PBEsol predicts that Zn$_{2}$BiSbO$_{6}$ [R$\bar{3}$] has a volume of 13.1 Å³ per atom.

r2SCAN+D3(BJ) predicts that 1T-SnSe2 [P-3m1] has a volume of 26.3 Å³ per atom. Experiment gives SnSe2 (P-3m1) a volume of 25.64 Å³/atom (diffraction).

LDA predicts that 2H-indium(III) arsenide has a volume of 27.2 Å³ per atom. Measurements on InAs (F-43m) find a volume of 27.79 Å³/atom (diffraction).

AM05 predicts that CaCuSb [P6$_{3}$/mmc] has a volume of 22.8 Å³ per atom. Measurements on it find a volume of 23.29 Å³/atom (diffraction).

PBEsol predicts that CaMgFe$_{4}$O$_{6}$ [C2/m] has a volume of 10.1 Å³ per atom.

r2SCAN predicts that Li$_{2}$ScGaTe$_{4}$ [I$\bar{4}$] has a volume of 32.1 Å³ per atom.

PBEsol predicts that AgCuAl2O4 [P-6m2] (+0.5% biaxial strain in the (0001) plane) has a volume of 10.5 Å³ per atom.

LDA gives TaMoCSe2 [P3m1] a volume of 15.9 Å³ per atom.